Calculated properties

Compound & Space group & Case & observed & Theory & Remark & Result \\
\hline
TaW$_{2}$Mo$_{3}$ & P4/mmm, tetragonal & Ti-for-Ta substitution, 1 in 4 & - & PBEsol & - & density of electronic states g(E) within roughly 0.4 eV on either side of the Fermi level 0.504 states/eV per atom \\
GaAlS$_{3}$ & - & neutral S-site vacancy (next to 2 Al and 1 Ga) in a sheet, 20-atom cell & - & PBEsol & doubtful & electron affinity (EA) 4.26 eV \\
Ba$_{2}$SrIrO$_{6}$ & C2/m, monoclinic & - & Ba2SrIrO6 (R-3m): volume = 15.63 Å³/atom (298 K, diffraction) & r²SCAN & - & mean atomic volume 15.8 A^3/atom \\
YSc$_{4}$AlN$_{6}$ & C2/m, monoclinic & neutral N-site vacancy (site 1 of 4), 36-atom cell, from the pure elements & - & PBEsol & - & E$_{f}$ 3.15 eV \\
Pb$_{4}$SnS$_{4}$Se (010) surface & Imm2, orthorhombic & 8.9 Å film & - & PET-OMat-S (machine-learned potential) & - & surface energy γ 0.20 J m-2 \\
WMo$_{2}$Ru$_{3}$ & P$\bar{6}$m2, hexagonal & - & - & r²SCAN & - & cell parameter a 2.757 Å; cell parameter along the c axis 13.30 Å \\
Au$_{2}$Cu & I4/mmm, tetragonal & - & - & r²SCAN & - & density of electronic states g(E) within roughly 0.4 eV on either side of the Fermi level 0.268 states/eV per atom \\
ScSb & P6$_{3}$/mmc, hexagonal & neutral Sb-site vacancy (site 1 of 2), 32-atom cell, Sb-rich & - & r²SCAN+SOC & doubtful: it includes the strain energy of another functional's geometry & E$_{f}$ 3.53 eV \\